Formula & Symmetry & measured & Theory & Remark & Formation energy [eV/atom] \\
\hline
Zr$_2$Sn$_2$PtS$_{10}$ & P-3m1, No. 164 & - & HSE06+D3(BJ) & - & -1.1 \\
NbRhPtZn & I-4m2, No. 119 & - & DFT (LDA) & - & -0.6 \\
MgAg2SiTe4 & I-42m & - & DFT (r2SCAN) & - & -0.3 \\
Rb2TiCl6 & P-3m1 & Rb2TiCl6 (Fm-3m): formation enthalpy -1778 kJ/mol (powder, 298.15 K, National Bureau of Standards evaluation of solution calorimetry and decomposition pressures) & r2SCAN+SOC & - & -2.1 \\
Ti$_3$NbB$_4$ & Cm, No. 8 & - & DFT (PBEsol) & - & -0.9 \\
VCr$_2$S$_6$ & P-31m, No. 162 & - & hybrid DFT (HSE06) & doubtful: it includes the strain energy of another functional's geometry & -0.7 \\
TiAuZnIn & F-43m, No. 216 & - & DFT (LDA) & - & -0.2 \\
Ir3Pd3Ge2Si & P-6 & - & DFT (r2SCAN) & - & -0.4 \\
Zr$_3$TiN & Pm-3m, No. 221 & - & hybrid DFT (HSE06) & - & -0.7 \\
LaIrGa3 & I4mm & - & DFT (r2SCAN) & - & -0.7 \\
TiMoAu & P4/nmm, No. 129 & - & DFT (LDA) & - & -0.4 \\
Zr$_2$Pt$_2$GaAl & P-6m2, No. 187 & - & DFT (LDA) & doubtful: it includes the strain energy of another functional's geometry & -1.0 \\
Sc$_2$CdGa$_3$ & P3m1, No. 156 & - & optB88-vdW & - & -0.5 \\
YNi$_4$Al & Cmmm, No. 65 & - & hybrid DFT (HSE06) & - & -0.5 \\
CsNa2TaS4 & I-42m & - & rSCAN & - & -1.4 \\
Sc$_2$Si$_3$ & Fdd2, No. 43 & - & PET-OMAD-S (machine-learned potential) & - & -0.7 \\
PbCdSe2 & P-4m2 & - & rVV10+SOC & - & -0.4 \\
MoIr2Zn & P4/mmm & - & RPA@r2SCAN & - & -0.3 \\
Pb$_2$Si$_3$C$_4$Ge & I-4m2, No. 119 & - & PBEsol+SOC & doubtful: it includes the strain energy of another functional's geometry & 0.7 \\
Hg$_2$AlBiO$_6$ & R3, No. 146 & - & OFR2 & doubtful: it includes the strain energy of another functional's geometry & -1.2 \\
BaAu$_2$PbTe$_4$ & I222, No. 23 & - & hybrid DFT (HSE06) & - & -0.6 \\
ordered Ba$_2$Mg$_{0.5}$Cd$_{0.5}$ & P4/mmm, No. 123 & - & DFT (PBEsol) & - & -0.1 \\
WMn$_2$Pt & P4/mmm, No. 123 & - & hybrid DFT (HSE06) & doubtful: it includes the strain energy of another functional's geometry & 0.2 \\
Hf$_2$ZrPt$_3$Ni$_3$Zn$_3$ & Imm2, No. 44 & - & hybrid DFT (HSE06) & - & -0.7 \\
VTiCN & P2/m & - & DFT (r2SCAN) & - & -1.2 \\
ordered In$_{0.5}$Ga$_{0.5}$P & P3m1, No. 156 & - & DFT (r2SCAN) & - & -0.4 \\
Sr$_2$Ir$_2$AlSi & P4mm, No. 99 & - & vdW-DF-cx & - & -0.7 \\
SnGe2SeTeS & No. 8 & - & MACE-MPA-0 (machine-learned potential) & - & -0.2 \\
NaRbK$_2$OI$_2$ & I4mm, No. 107 & - & SCAN+rVV10 & - & -1.6 \\
Li2Mg2SbAs & P4mm & - & hybrid DFT (HSE06) & - & -0.7 \\
CdIn2SiO6 & R-3 & - & hybrid DFT (HSE06) & doubtful: it includes the strain energy of another functional's geometry & -1.7 \\
InGa$_2$BAs$_4$ & Cm, No. 8 & - & DFT (PBEsol) & - & -0.1 \\